First-principles data

In the lab, InSe2Tl (I4/mcm) shows a C11 of 42.11 GPa (single crystal, ultrasonic pulse-echo overlap), a C12 of 12.59 GPa (single crystal, ultrasonic pulse-echo overlap) and a C13 of 8.93 GPa (single crystal, ultrasonic pulse-echo overlap). PBEsol predicts that tetragonal InSe2Tl has a G_Hill of 14.84 GPa, an E_VRH of 38.23 GPa, a single-crystal elastic constant C11 of 46.32 GPa, a single-crystal elastic constant C12 of 17.93 GPa and a single-crystal elastic constant C13 of 17.53 GPa.